{"formula": "Bi4SbO4I", "sg": "C2/m, #12", "xc": "PBEsol", "average DOS within approximately ±0.2 eV of the Fermi level [states/eV per atom]": 0.083}
{"formula": "GeBiSbSe4", "sg": "I-4m2, #119", "xc": "PBEsol", "V/N [Å3/atom]": 26.0}
{"formula": "gallium(III) phosphide (GaP)", "case": "ε_biax = +0.8% in the (001) plane", "xc": "PBE+D3", "remark": "without LO-TO splitting", "highest phonon wavenumber at q = 0 (without LO–TO splitting) [cm⁻¹]": 356, "observed": "unstrained GaP (F-43m): highest zone-centre phonon 364.2 cm⁻¹ (far-infrared ellipsometry)"}
{"formula": "Sn4CuAu3", "sg": "Pmma, #51", "case": "uniaxial strain ∥ [001]: +3%", "xc": "PBEsol", "longest Cu–X distance (X = first-shell neighbor) [Å]": 2.726}
{"formula": "Al4GaInSb6", "sg": "P3m1, #156", "case": "ε_biax = +0.8% in the (0001) plane", "xc": "PBE", "out-of-plane strain normal to (0001) [%]": -0.392}
{"formula": "NiPdCs4Sb4", "sg": "C2/m, #12", "xc": "PBEsol", "remark": "doubtful", "hole conductivity effective mass (directional harmonic mean) [m0]": 1.348}
{"formula": "Be2MgP2", "sg": "P-3m1, #164", "xc": "HSE06@PBE", "theoretical smallest valence-to-conduction band gap at the same k-point [eV]": 3.588}
{"formula": "Zn2STe", "sg": "P3m1, #156", "xc": "r2SCAN0", "theoretical smallest valence-to-conduction band gap at the same k-point [eV]": 2.249}